DFT results

* bismuth ruthenium iron oxide Bi2RuFeO6 (space group #12), under 1.5 GPa: LDA density of electronic states g(E) within roughly 0.2 eV on either side of the Fermi level 0.721 states/eV per atom, electron spin polarization in an energy window around E_F -35.30 %, largest local magnetic moment (spin contribution) 3.138 Bohr magnetons
* HfMoP2 (space group Imm2), -3.6% uniaxial strain along [100]: PBE distance from Hf to its farthest first-shell neighbor 2.623 angstrom, mean transverse strain ε_trans 1.192 %
* manganese platinum antimonide MnPtSb (space group #216): SevenNet-l3i5 (machine-learned potential) E_f -0.40 eV/atom
* Al2GeSiO7 (space group #8): PBEsol E_f -2.64 eV/atom
* tin lead silicide Sn2PbSi (space group #25): PET-OMat-S (machine-learned potential) volume 33.8 Å3/atom
* A15 Cr3Si: PBE volume 11.5 Å3/atom; vs measured: volume 11.81 Å³/atom (diffraction)
* alpha-Fe2O3, AFM, alternating (10-10) planes: vdW-DF-cx largest local magnetic moment (spin contribution) 3.499 Bohr magnetons, energy relative to the ferromagnetically initialized state 28.97 meV per Fe atom; vs measured: Fe2O3 (α, corundum, R-3c): ordered moment 5 μB (for Fe)
* molybdenum sulfide MoS2, two-dimensional structure, with the lattice vectors of MoSe2: PBE0@PBE calculated bandgap 2.11 eV
* Li2MnP2O7 (space group C2/c): PBE+U total magnetic moment per atom 0.00 Bohr magnetons per atom
* Bi2SbTe3 (space group #156), biaxially strained by +2% in the (0001) plane, cell otherwise fixed: PBE+D3(BJ) total energy per atom referenced to zero strain 7.752 meV atom⁻¹, avg. in-plane stress (+ = tension) 1.821 GPa
* Mg3SeTe2 (space group #44), ε_[100] = +3%, uniaxial: HSE06+D3(BJ) calculated bandgap 3.12 eV
* indium gallium aluminum oxide InGaAl2O6 (space group #146): r2SCAN electron effective mass m* 0.30 m_0
* tungsten molybdenum sulfide W3MoS8 (space group #187), under 3 GPa: PBE+D3(BJ) volume change -4.511 %
* scandium gallium nitride ScGaN2 (space group #156): PBE G_Hill 58.50 GPa, isotropic Young's modulus in the Voigt–Reuss–Hill (VRH) scheme 154.8 GPa, C11 242.9 GPa, C12 106.5 GPa, C13 105.6 GPa
* Fe2Si (space group P63/mmc): PBE density of electronic states g(E) within roughly 0.2 eV on either side of the Fermi level 0.921 states/eV per atom, electron spin polarization in an energy window around E_F -36.91 %, largest local magnetic moment (spin contribution) 2.349 Bohr magnetons
* Fe4SeTe3 (space group #187): PET-OMat-S (machine-learned potential) volume 18.3 Å3/atom